DFT results

DFT (LDA) predicts that Al4Te2SeS [P3m1] (at 8 GPa) has a minimum optical phonon frequency ω_min at the Γ point (imaginary modes negative) of 39.98 cm-1. PBE+U predicts that Rb2Pd3CrO6 [R-3m] has a magnetic moment per atom of 0.17 Bohr magnetons per atom. DFT-PBE predicts that Ti3PtSi4 [P21/m, no. 11] has an a of 6.713 angstrom, a b of 3.711 angstrom, a c of 9.641 angstrom, a ρ_calc of 6.241 g/cm^3, a mean NN distance of 2.488 angstrom and a lattice parameter β (conventional cell) of 92.22 degrees. vdW-DF-cx gives Sb2S3 [R-3m, no. 166] a B_0 of 40 GPa. Experimentally, Sb2S3 (Pnma) has a bulk modulus of 27.2 GPa (300 K, synchrotron powder XRD).